Calculated properties

According to r²SCAN, Pt2CuZn (space group I4/mmm) has a net magnetization of 0.00 μB/atom.
At the r²SCAN level, tetragonal SnPt2Y2Lu3 (space group I-42m, no. 121) shows a calculated density of 10.16 g/cm^3, an E_compound − E_competing phases of 52 meV per atom, an atomization energy per atom of 5.48 eV atom⁻¹ and a density of states at the Fermi level of 0.84 per eV per atom.
At the r²SCAN level, trigonal Sr2H3Br (space group P-3m1, no. 164) shows a volume of 18.1 Å^3/atom.
At the r²SCAN level, orthorhombic YCaSi2 (space group Pmn2_1, no. 31) shows a calculated density of 3.41 g/cm^3, an E_compound − E_competing phases of 31 meV per atom, an atomization energy per atom of 4.61 eV atom⁻¹ and a density of states at the Fermi level of 0.44 per eV per atom.
At the r²SCAN level, the (001) tetragonal BeNb4As surface (space group P4/mcc, no. 124) shows an electron work function of 4.61 eV.
At the PBE level, Th3Pa (space group Pm-3m) shows a net magnetization of 0.00 μB/atom.
At the a hybrid's calculation of manganese's light (HSE06 ΔSCF on r²SCAN+U's structure, scaled to measurement) level, Zn2(AsO4)(OH) (space group Pnnm) shows a Mn²⁺ emission energy of 1.57 eV.
According to r²SCAN+rVV10, TaTe2Cl2 (space group P-1) has a calculated density of 6.29 g/cm^3 and an atomization energy per atom of 4.06 eV atom⁻¹.
At the r²SCAN+rVV10 level, Li3MgTcO6 (space group C2) shows an enthalpy of formation of -2.05 eV atom⁻¹.
According to RPBE, the (201) tetragonal InRh2Th2 surface (space group P4/mbm, no. 127) has a RPBE-calculated nitrogen adsorption energy ΔE_N* of -1.05 eV.
According to DD-r²SCANH with spin-orbit coupling, monoclinic LaO2H2Cl (space group P2_1/m, no. 11) has a DD-r²SCANH direct–fundamental gap difference Eg,dir − Eg of 0.00 eV.
According to r²SCAN, Ba2GdNbO6 (space group I4/m) has an enthalpy of formation of -3.35 eV atom⁻¹.
At the r²SCAN level, Sm9S8F11 (space group Imm2) shows a calculated density of 6.44 g/cm^3 and an E_compound − E_competing phases of 42 meV per atom.
According to r²SCAN, orthorhombic Al3InO6 (space group Pna2_1, no. 33) has a calculated density of 4.81 g/cm^3, an E_compound − E_competing phases of 43 meV per atom and an atomization energy per atom of 5.92 eV atom⁻¹.
At the r²SCAN level, alpha-PbO2-type SnO2 (space group Pbcn, no. 60) shows a volume of 11.9 Å^3/atom. In the lab, SnO2 (P42/mnm) shows a volume of 11.92 Å³/atom (diffraction).
At the r²SCAN+rVV10 level, La3InI3 (space group Pm-3m) shows an E_surf for the lowest-energy termination of the most easily formed face of 0.30 J/m2 and a Φ (lowest-energy face, lowest-energy termination) of 2.71 eV.